First-principles data

r2SCAN+rVV10 gives SbICl₂ (P1̄, No. 2) an average volume per atom of 35 Å³ per atom. r2SCAN gives CsC₂N₃ (R3, No. 146) (spin-paired calculation) an average volume per atom of 16 Å³ per atom. r2SCAN gives GdCd₂ (P6/mmm, No. 191) an average volume per atom of 25 Å³ per atom. r2SCAN predicts that CdZn₂InTe₄ (R3m, No. 160) has an average volume per atom of 31 Å³ per atom. r2SCAN predicts that Rb₂Ba(O₂)₂ (Fddd, No. 70) has an average volume per atom of 24 Å³ per atom. r2SCAN+U gives RbKV2F6 (P63/mmc) an average volume per atom of 15 Å³ per atom. r2SCAN predicts that Ca₂Ag₂Pb (Immm, No. 71) has an average volume per atom of 26 Å³ per atom. r2SCAN predicts that Co2Pt4Ga (C2/m) has an average volume per atom of 14 Å³ per atom. r2SCAN+rVV10 gives Al₂Hf₅S₁₂ (P3̄m1, No. 164) an average volume per atom of 22 Å³ per atom. r2SCAN gives CaPbTi₂O₆ (R3, No. 146) an average volume per atom of 12 Å³ per atom. r2SCAN+U gives MnZrV₂O₈ (P2, No. 3) an average volume per atom of 10 Å³ per atom. r2SCAN predicts that Cs₂LiFe(CN)₆ (Fm3̄m, No. 225) has an average volume per atom of 18 Å³ per atom. Experimentally, it has a volume of 18.46 Å³/atom (diffraction). r2SCAN predicts that KPd₃BiS₂ (R3̄m, No. 166) has an average volume per atom of 22 Å³ per atom. r2SCAN predicts that TaV2B4S (P-6m2) has an average volume per atom of 10 Å³ per atom. r2SCAN gives SrPt2Ge2 (I4/mmm) an average volume per atom of 20 Å³ per atom. r2SCAN gives Ti4VGaTe2 (I4/mcm) an average volume per atom of 17 Å³ per atom. r2SCAN predicts that PrFe₂P₂ (I4/mmm, No. 139) has an average volume per atom of 17 Å³ per atom. r2SCAN gives LuScB8 (Pmc21) an average volume per atom of 10 Å³ per atom. r2SCAN+U predicts that RbFeSiO₄ (P6₃, No. 173) has an average volume per atom of 16 Å³ per atom. r2SCAN predicts that Na₃GdO₃ (P3̄1m, No. 162) has an average volume per atom of 15 Å³ per atom. r2SCAN predicts that Ca₂Ir₃Pt₆B₅ (P3m1, No. 156) has an average volume per atom of 15 Å³ per atom. PBE predicts that RbFeO₂ (I4̄2d, No. 122) has an average volume per atom of 17 Å³ per atom. Measurements on RbFeO2 (Pbca) find a volume of 16.86 Å³/atom (298 K, diffraction). r2SCAN gives Y₃Ag₄Ge₄ (Immm, No. 71) an average volume per atom of 20 Å³ per atom. r2SCAN gives CaRhAl₄Si₂ (P4/mmm, No. 123) an average volume per atom of 18 Å³ per atom.